Simulation summary

Measurements on SrSiN2 (P21/c) find a volume of 13.81 Å³/atom (diffraction).
Q: What does MS0 give for SrSiN2 [I-42d]?
A: The mean atomic volume is 13.2 Å3/atom.

Measurements on unstrained NiAl (Pm-3m) find a volume of 11.96 Å³/atom (diffraction).
Q: What does LDA give for beta-NiAl (uniaxial strain ε = +2% along [110])?
A: The mean atomic volume is 11.5 Å3/atom.

Q: What does PBEsol give for Cs₂NaCdF₆ [Fm3̄m]?
A: The mean atomic volume is 17.6 Å3/atom.

Task: estimate the r2SCAN-L result for Al₃N₂As [P3m1].
Answer: mean atomic volume 14.1 Å3/atom

Q: What does PET-OMAD-S+D3(BJ) (machine-learned potential) give for RbCaSbCl₆ [P312] (remark: doubtful: it relaxed to a cell whose proportions differ from the given one's by over 8%)?
A: The mean atomic volume is 30.8 Å3/atom.

Q: What does r2SCAN-L give for CaSc₃ [P6̄m2]?
A: The mean atomic volume is 27.6 Å3/atom.

Task: estimate the LDA result for W2MoSi [Ama2].
Answer: mean atomic volume 14.4 Å3/atom

Task: estimate the rev-vdW-DF2 result for WSSe [P3̄m1] ((0001) in-plane biaxial strain of -2.4%).
Answer: mean atomic volume 18.6 Å3/atom

Task: estimate the PET-OMAD-S (machine-learned potential) result for Zr₂Pt₂GaSb [I4̄2d] (uniaxial strain ε = +2.4% along [110]).
Answer: mean atomic volume 20.5 Å3/atom

Q: What does PBEsol give for GaAl5N5P [R3]?
A: The mean atomic volume is 12.0 Å3/atom.

Task: estimate the r2SCAN+SOC result for ZnSnBi2 [I-42d].
Answer: mean atomic volume 35.1 Å3/atom

Task: estimate the PET-OMat-S (machine-learned potential) result for PbMg4S3Se2 [C2/m].
Answer: mean atomic volume 21.1 Å3/atom

Q: What does r2SCAN give for Cd2PdPtH8 [C2/m]?
A: The mean atomic volume is 10.0 Å3/atom.

Q: What does HSE06+D3(BJ) give for Pd₃SeS₅ [R3]?
A: The mean atomic volume is 16.5 Å3/atom.

Q: What does LDA give for TiRh₂ [P2/m]?
A: The mean atomic volume is 13.7 Å3/atom.

When CdS (F-43m) is measured, the volume is 24.81 Å³/atom (diffraction).
Q: What does PBEsol give for CdS [P4₂/mnm]?
A: The mean atomic volume is 26.0 Å3/atom.